Computed values

Task: estimate the DFT (PBE) result for orthorhombic platinum cobalt tantalum arsenide (PtCoTaAs₃) in Pmc2₁.
Answer: largest spin moment on one atom 0.000 μB

Task: estimate the r2SCAN meta-GGA result for tetragonal manganese chromium oxide (MnCr₂O₄) in I4₁/amd.
Answer: largest spin moment on one atom 4.450 μB

When NaMnO2 (P-1) at ambient pressure is measured, the ordered moment is 2.92 μB (for Mn, neutron powder diffraction).
Q: What does RPBE give for triclinic sodium manganese oxide (NaMnO₂) in P1̄ (at 4.5 GPa)?
A: The largest spin moment on one atom is 3.470 μB.

Experimentally, CrKF3 (monoclinic perovskite (I112/m), C2/m) has an ordered moment of 3.34 μB (for Cr, 10 K, neutron powder diffraction).
Q: What does PBEsol+U give for tetragonal CrKF₃?
A: The largest spin moment on one atom is 3.916 μB.

Q: What does r2SCAN meta-GGA give for monoclinic sodium iron molybdenum oxide (NaFeMo₂O₈) in C2/c?
A: The largest spin moment on one atom is 4.170 μB.

Q: What does DFT (PBEsol) give for tetragonal lead manganese titanium oxide (PbMnTi₂O₆) in P4/mmm?
A: The largest spin moment on one atom is 4.519 μB.

Task: estimate the DFT (PBE) result for Cr4OS3Cl4 in Pmm2.
Answer: largest spin moment on one atom 3.320 μB

Q: What does DFT (PBE) give for cubic lithium cobalt chloride (Li₆CoCl₈) in Fm3̄m?
A: The largest spin moment on one atom is 2.499 μB.

Task: estimate the PBE+U result for rhombohedral MnBa₂B₂O₆ in R3̄m.
Answer: largest spin moment on one atom 4.630 μB

Task: estimate the DFT (PBE) result for Zr6Mn7Al16 in Fm-3m.
Answer: largest spin moment on one atom 2.510 μB

Q: What does DFT (PBEsol) give for rhombohedral aluminum scandium iron oxide (AlScFe₂O₆) in R3?
A: The largest spin moment on one atom is 3.594 μB.

Q: What does DFT (PBEsol) give for hexagonal VBaSe₃ in P6₃/mmc (+2% biaxial strain in the (0001) plane) (remark: doubtful: the k-mesh, or the interpolation on it, may be too coarse)?
A: The largest spin moment on one atom is 1.011 μB.

Task: estimate the r2SCAN meta-GGA result for orthorhombic cesium palladium chromium fluoride (CsPdCrF₆) in Imma.
Answer: largest spin moment on one atom 2.830 μB

Q: What does r2SCAN meta-GGA give for orthorhombic lithium manganese tin oxide (Li₂MnSnO₄) in Imma?
A: The largest spin moment on one atom is 4.510 μB.

Q: What does AM05 give for Sr2ZrMnO6 in P4/mmm (remark: not the ground state)?
A: The largest spin moment on one atom is 2.655 μB.

Task: estimate the r2SCAN meta-GGA result for Rb2V2Sb2O7 in P-3m1.
Answer: largest spin moment on one atom 1.740 μB